Computed values

r²SCAN+D4 gives aluminum (Al) (at 6 GPa) a DOS near E_F (about ±0.2 eV) of 0.320 states/eV per atom and an average band velocity magnitude at E_F of 15.67 10⁵ m/s.
SevenNet-l3i5 (machine-learned potential) predicts that tetragonal NaEuTl2 [P4/mmm] has a c44 of 10.06 GPa, an isotropic Poisson ratio (VRH) of 0.333, an isotropic aggregate V_P of 2.075 km s⁻¹, a polycrystalline shear wave velocity of 1.038 km s⁻¹ and a Debye characteristic temperature from elastic data of 111.7 K.
Experimentally, HgO (Imm2) has a volume of 16.13 Å³/atom (diffraction). DFT-r2SCAN predicts that hexagonal mercuric oxide (HgO) [P63mc] (remark: doubtful: it relaxed to a cell whose proportions differ from the given one's by over 8%) has a cell volume per atom of 17.1 A^3/atom.
PET-MAD-S 1.6 (machine-learned potential) predicts that B2 cesium bromide has a cell volume per atom of 40.4 A^3/atom.
As measured, InN (P63mc) has a volume of 15.39 Å³/atom (diffraction). DFT-PBEsol gives indium nitride (InN) a cell volume per atom of 15.4 A^3/atom.
As measured, unstrained ScAl3C3 (P63/mmc) has a volume of 11.68 Å³/atom (diffraction). DFT-PBEsol predicts that hexagonal ScAl3C3 [P63/mmc] (-1% [0001] uniaxial strain) has a cell volume per atom of 11.4 A^3/atom.
DFT-r2SCAN gives cubic AgCoF4 [P213] a net spin moment of 0.67 μ_B/atom.
DFT-PBEsol predicts that hexagonal Li6CS [P-6m2] has a DOS near E_F (about ±0.2 eV) of 0.105 states/eV per atom.
DFT (LDA) gives NbSiC2 [P63mc] a cell volume per atom of 12.0 A^3/atom.
PET-MAD-S 1.6 (machine-learned potential) predicts that orthorhombic PtCuAl4 [Cmmm] (at 3 GPa) has a cell volume per atom of 16.2 A^3/atom.
EAM (force field) gives rhombohedral W4CoNi [R-3m] (remark: doubtful: it relaxed to a cell whose proportions differ from the given one's by over 8%) a frequency of the lowest Γ-point optical mode (negative values denote imaginary frequencies) of 65.25 cm-1.
RPBE predicts that trigonal TaMoS2Te2 [P3m1] (ε_biax = +2.4% in the (0001) plane, all other strains zero) has a DOS near E_F (about ±0.2 eV) of 0.543 states/eV per atom.
revPBE+D3(BJ) predicts that trigonal ordered In0.25Ga0.75Se [P3m1] (-1.2% [11-20] uniaxial strain) has an energy relative to the unstrained structure of 0.803 meV per atom and a tension-positive uniaxial stress of -0.835 GPa.
PET-MAD-S 1.6 (machine-learned potential) predicts that monoclinic ZrPtS2Te2 [Cm] (remark: without LO-TO splitting) has an ω_max(Γ) of 378 cm-1.
PBE+U gives a sheet of VO2 an E_vac − E_F of 8.23 eV.
Experimentally, LaBi2O4Cl (P4/mmm) has a = 3.955, c = 9.127 Å (X-ray and neutron powder diffraction). DFT-PBEsol predicts that tetragonal LaBi2O4Cl [P4/mmm] has a unit-cell edge length a of 3.934 angstrom, a c-axis lattice parameter of 9.006 angstrom, a ρ of 7.819 g/cm³, an average nearest-neighbor distance of 2.414 angstrom, a minimum first-shell distance around La of 2.476 angstrom and a maximum distance from La to its first-shell neighbors of 2.476 angstrom.
PET-OMAD-S (machine-learned potential) predicts that rhombohedral Al2CS [R3m] (under uniaxial strain of +1% in the [1-100] direction, other dimensions fixed) has an energy relative to the unstrained structure of 1.055 meV per atom and a tension-positive uniaxial stress of 2.171 GPa.
LAK gives a nanosheet of zinc chloride (ZnCl2) a formation enthalpy of -1.43 eV per atom.
optB88-vdW gives tetragonal ordered Sn0.5Si0.5O2 [I-4] a cell volume per atom of 16.5 A^3/atom.
DFT-PBE gives rhombohedral CoNiC2O6 [R-3] (-1.6% biaxial strain parallel to (10-10)) a largest atomic spin magnetic moment of 2.560 Bohr magnetons, an energy relative to the unstrained structure of 3.529 meV per atom and an average in-plane stress (tensile positive) of -3.497 GPa.
In experiments on unstrained MoGe2 (phase not stated), the band gap is 0 eV (metallic, no gap). DFT-PBE gives tetragonal molybdenum digermanide (-0.5% biaxial strain parallel to (001)) a computed E_g of 0.00 eV.
DFT (LDA) gives cubic Fe3NiO [Pm-3m] a cell volume per atom of 10.1 A^3/atom.
r²SCAN+rVV10 gives monoclinic SnReS4 [P2/m] a formation enthalpy of -0.41 eV per atom.
Experiment gives TaC (Fm-3m) a volume of 11.04 Å³/atom (diffraction). DFT-PBEsol gives rock-salt tantalum carbide [Fm-3m] a cell volume per atom of 10.9 A^3/atom.
In the lab, InTe (I4/mcm) shows a band gap of 0.22 eV (polycrystal, optical absorption). HSE06+D4 gives rhombohedral indium monotelluride (InTe) [R3m] a computed lowest direct band-gap energy E_dir of 0.855 eV.
MACE-MPA-0 (machine-learned potential) predicts that monoclinic TaMoPt4Si6 [Pm] has a cell volume per atom of 15.1 A^3/atom.
DFT-PBEsol predicts that monoclinic Nb2TiVS8 [C2/m] has a DOS near E_F (about ±0.4 eV) of 0.603 states/eV per atom.
DFT-PBEsol predicts that orthorhombic ordered Ge0.25Si0.75 [Pmn21] (remark: doubtful) has an electron band mass of 0.26 mₑ.
Experiment gives unstrained Fe0.25Co0.25Ni0.25Pd0.25 (alloy, Fm-3m) a saturation moment per atom of 1.478 μB (magnetization isotherm at 50 K). DFT-PBE gives FeCoPdNi [Pmmm] (-3% uniaxial strain along [010]) a net spin moment of 1.40 μ_B/atom.
In the lab, ZnSiO3 (phase not stated) shows a formation enthalpy of -1260 kJ/mol (298 K). DFT-PBEsol gives monoclinic zinc metasilicate (ZnSiO3) [Cm] a formation enthalpy of -2.05 eV per atom.
DFT-PBEsol predicts that rhombohedral Co2NF [R3m] has a computed E_g of 0.00 eV.
DFT-PBEsol gives hexagonal NbSTe [P-6m2] (remark: doubtful: it includes the strain energy of another functional's geometry) a formation enthalpy of -0.77 eV per atom.